{"formula": "Mg₂SbI", "sg": "R3m, #160", "xc": "r²SCAN+D3(BJ)", "V/N [Å³/atom]": 35.4}
{"formula": "MgFeO₂", "sg": "Pmmm, #47", "case": "+0.5% biaxial strain in the (001) plane", "xc": "MACE-MPA-0 (machine-learned potential)", "remark": "doubtful", "V/N [Å³/atom]": 10.7}
{"formula": "L10 NiFe", "sg": "P4/mmm, #123", "xc": "PET-OMat-S (machine-learned potential)", "V/N [Å³/atom]": 11.2, "observed": "volume = 11.49 Å³/atom (diffraction)"}
{"formula": "ordered Ga₀.₅Al₀.₅P", "sg": "P4̄m2, #115", "case": "-0.5% biaxial strain in the (001) plane", "xc": "GFN1-xTB (tight binding)", "V/N [Å³/atom]": 21.8}